1. GeAs2 [Pbam], two-dimensional structure, 2 layers: TM calculated band gap 0.9 eV; vs measured: bulk GeAs2 (Pbam): band gap = 1.06 eV
2. ScK3H2F4 [C2/m]: PET-MAD-S 1.6 (machine-learned potential) (remark: doubtful: the cell and its end members may not have kept one structure) energy of mixing from K3ScF6 and K3ScH6 in the C2/m structure -7.857 meV/atom
3. HgCd2SeTe2 [C2], Sb substituting for Te, 1 in 8: r2SCAN lattice constant a 7.590 Å, lattice constant b 4.482 Å, lattice constant c 10.38 Å, mean distance from the doped site to its 4 nearest neighbours 2.844 Å, change in volume per atom -1.099 %
4. WSi2O6 [C2/c]: TASK calculated band gap 0.8 eV